Simulation summary

hybrid DFT (HSE06) run on monoclinic Ga3In3AsSb5 [Cm] finished: mean density of states in a window of roughly ±0.4 eV centred on E_F = 0.040 states/eV per atom
OFR2 run on hexagonal Ga2FeZr6 [P-62m], Ge replacing Ga (Ge_{Ga}), 1 out of 6 (remark: doubtful: it includes the strain energy of another functional's geometry) finished: energy of substitution = -0.7 eV
DFT (LDA) run on Sr4SiGeO8 [Cmmm] (remark: doubtful: it includes the strain energy of another functional's geometry) finished: ΔH_f = -3.1 eV atom⁻¹
DFT (LDA) run on rhombohedral GaCuPd2Sc4 [R-3m], neutral Pd on the Sc site (Pd_{Sc}) (8-fold site), 32-atom supercell, elemental reference states (remark: doubtful: it includes the strain energy of another functional's geometry) finished: formation enthalpy = 0.7 eV
DFT (r2SCAN) run on trigonal Mg5SrP4 [P-3m1] finished: calculated direct gap E_g,dir = 2.402 eV
DFT (r2SCAN) run on CeSb [Fm-3m] finished: mean density of states in a window of roughly ±0.4 eV centred on E_F = 0.766 states/eV per atom, electron spin polarization in an energy window around E_F = 87.84 %, largest single-site spin moment (m_max) = 1.002 μ_B; vs measured: ordered moment 2.06 μB (for Ce)
DFT-PBEsol run on rhombohedral Cd3Mg2S4Se [R3m] finished: Voigt–Reuss–Hill shear modulus = 17.02 GPa, Young's modulus (Voigt–Reuss–Hill average) = 46.46 GPa, elastic modulus C11 = 86.35 GPa, elastic modulus C12 = 45.95 GPa
hybrid DFT (HSE06) run on orthorhombic Ag3Pt4Pd [Amm2] finished: calculated VBM–CBM gap = 0.0 eV
PBEsol+D3(BJ) run on trigonal Ga5In3TeSe7 [P3m1], neutral In vacancy (V_{In}) (site 3 of 3), supercell of 48 atoms finished: calculated HOMO-LUMO energy gap ΔE_HL = 0.000 eV
DFT-PBEsol run on orthorhombic Ni7Co2Fe3 [Pmmm], Au replacing Ni (Au_{Ni}) (site 4 of 4), x_Au = 14.3% finished: unit cell dimension a = 3.503 angstrom, unit cell dimension b = 3.585 angstrom, c lattice constant = 10.67 angstrom, mean dopant–neighbour distance over the 12 closest atoms = 2.565 angstrom, volume change per atom = 5.776 %
DFT (LDA) run on monoclinic KCsO [C2/m], neutral native K interstitial (K_{i}), 36-atom supercell, elemental reference states (remark: doubtful: it includes the strain energy of another functional's geometry) finished: formation enthalpy = 0.1 eV
DFT (r2SCAN) run on Rh4NiZn, (100) film, about 13 Å thick (on the ordered crystal's own axes), with Pt for the outermost Ni finished: mean density of states in a window of roughly ±0.2 eV centred on E_F = 1.419 states/eV per atom